Computed values

LAK gives VNaSi$_{2}$O$_{6}$ in C2/c an atomic volume of 10.8 Å3/atom. As measured, it has a volume of 10.67 Å³/atom (296 K, diffraction).
PBE+D3 predicts that CePO4 in P21/c has a ΔH$_{f}$ of -2.96 eV per atom. When it is measured, the formation enthalpy is -464.6 kcal/mol, or -3.358 eV/atom (monazite).
r2SCAN, Reuss's bound, as under hydrostatic pressure predicts that dreyerite (bismuth vanadate) has a K$_{0}$ of 121 GPa. Measurements on BiVO4 (C2/c) find a bulk modulus of 150 GPa.
r2SCAN+rVV10 gives bcc tantalum an isotropic shear modulus of 68.9 GPa, an isotropic Young's modulus of 186 GPa, a ν$_{iso}$ of 0.351, an elastic modulus C$_{11}$ of 282 GPa, an elastic modulus C$_{12}$ of 170 GPa and an elastic modulus C$_{13}$ of 170 GPa. Experiment gives it a shear modulus of 69 GPa (0 K), a Young's modulus of 190 GPa (wire, 0.08 mm diameter), a Poisson's ratio of 0.35 (body-centered cubic), a C11 of 267 GPa (single crystal, 300 K) and a C12 of 161.1 GPa (bcc, single crystal, 300 K).
B3LYP gives L21 TiCo$_{2}$Si a ΔH$_{f}$ of -0.58 eV per atom. As measured, it has a formation enthalpy of -245 kJ/mol (give or take 0.018, at 298 K, by direct synthesis calorimetry).
GGA-PBE gives BaTe$_{4}$O$_{9}$ in C2/c an atomic volume of 18.1 Å3/atom. In the lab, BaTe4O9 (C2/c) shows a volume of 16.88 Å³/atom (293 K, diffraction).
HSE gives rock-salt CoO in Fm-3m (on the r2SCAN+D3 structure) (remark: D3 may have made this false; on the structure from r²SCAN+D3, of the electrons alone, at long wavelengths) an index of refraction (n) of 2.22 and an optical birefringence of 0.000. Experimentally, it has a refractive index of 2.3 (at 589 nm).
vdW-DF-cx predicts that Dy$_{2}$Ba$_{3}$P$_{4}$S$_{16}$ in Pbcn has a unit-cell parameter a of 18.926 Å, a b lattice parameter of 10.178 Å and a c-axis length of 12.525 Å. Experimentally, it has a = 19.112, b = 10.265, c = 12.602 Å (293 K, diffraction, on the paper's own axes).
HSE06+D3 predicts that GdK$_{3}$F$_{6}$ in P2$_{1}$/c has a ΔH$_{f}$ of -3.47 eV per atom.
PBE+D3 gives YAG (Y3Al5O12) in Ia-3d (remark: the highest of several) a longitudinal optical phonon frequency at the Γ point of 835 cm-1.
vdW-DF-cx predicts that Pd2Si in P-62m has an atomic volume of 14.0 Å3/atom. When Pd2Si (P-62m) is measured, the volume is 13.94 Å³/atom (diffraction).
MS2 gives CsSbS$_{2}$ in P2$_{1}$/c a ΔH$_{f}$ of -0.81 eV per atom.
SCAN gives β-cadmium tellurite a ΔH$_{f}$ of -1.25 eV per atom. As measured, CdTeO3 (amorphous) has a formation enthalpy of -618 kJ/mol, or -1.28 eV/atom.
r2SCAN+D3 gives Cd$_{6}$Yb in I23 a unit-cell parameter a of 15.462 Å. Experiment gives Cd6Yb (I23) a = 15.638 Å (diffraction).
rev-vdW-DF2 gives RhGe in Pnma a ΔH$_{f}$ of -0.53 eV per atom. Experiment gives it a formation enthalpy of -110 kJ/mol, or -0.59 eV per atom (by direct synthesis calorimetry).
AM05 predicts that beryl (Be$_{3}$Al$_{2}$Si$_{6}$O$_{18}$) has a unit-cell parameter a of 9.258 Å and a c-axis length of 9.254 Å. When it is measured, a = 9.215, c = 9.192 Å (beryl).
r2SCAN0 predicts that dhcp La in P63/mmc has a spin moment per La atom of 0.00 μ_B.
r2SCAN+rVV10 gives titanium(III) oxychloride (TiOCl) in Pmmn an atomic volume of 16.9 Å3/atom. As measured, it has a volume of 17.06 Å³/atom (diffraction).
BLYP predicts that rutile-type nickel fluoride has a unit-cell parameter a of 4.764 Å and a c-axis length of 3.126 Å. Measurements on NiF2 (P42/mnm) find a = 4.651, c = 3.084 Å (tetragonal).
SCAN gives MoCeO$_{4}$Cl in Pc an atomic volume of 15.6 Å3/atom. Experimentally, it has a volume of 15.71 Å³/atom (297 K, diffraction).
MS2 predicts that huanzalaite (magnesium tungstate) has an atomic volume of 10.9 Å3/atom. When it is measured, the volume is 10.98 Å³/atom (diffraction).
HSE06+D3 gives InSb$_{2}$Se$_{4}$Br in C2/m an atomic volume of 26.1 Å3/atom. When it is measured, the volume is 27.35 Å³/atom (293 K, diffraction).
HSE06+D3 predicts that dolomite calcium magnesium carbonate has a unit-cell parameter a of 4.785 Å and a c-axis length of 15.855 Å. Measurements on CaMg(CO3)2 (R-3) find a = 4.84, c = 15.95 Å (dolomite).
SCAN predicts that AlB2-type yttrium diboride has a ΔH$_{f}$ of -0.60 eV per atom.